First-principles data

MgGePN [I212121] was studied in DFT (r2SCAN), where its bulk modulus equals 95 GPa. Within PET-OMAD-S (machine-learned potential), TiRhAl6 [P4/mmm] is found to have a bulk modulus of 113 GPa. LiZrRhSn [F-43m] was studied in DFT (PBEsol), where its bulk modulus equals 138 GPa. CoNi2IrAl4 [Pmmm] was studied in hybrid DFT (HSE06), where its bulk modulus equals 195 GPa. Within PET-OMAD-S (machine-learned potential), BaAg2S2 [P-3m1] is found to have a bulk modulus of 59 GPa. Within DFT (r2SCAN), scheelite-type BaWO4 [I41/a] is found to have a bulk modulus of 64 GPa. As measured, it has a bulk modulus of 52 GPa (scheelite, 300 K, powder x-ray diffraction under pressure). Within DFT (PBEsol), SrCdZn2Si2 [P-3m1] is found to have a bulk modulus of 61 GPa. Within HSE12, CuAlSiSe4 [I-4] is found to have a bulk modulus of 44 GPa. Within PET-OMat-S (machine-learned potential), ordered Ba0.5Ca1.5Zn [P4mm] is found to have a bulk modulus of 20 GPa. TiIrGe [P-6m2] was studied in DFT (PBEsol), where its bulk modulus equals 212 GPa. Na2Mg2Si2O7 [P-31m] was studied in PET-OMAD-S (machine-learned potential), where its bulk modulus equals 114 GPa. Within DFT (PBEsol), TaNb5S6 [P-31m] is found to have a bulk modulus of 203 GPa.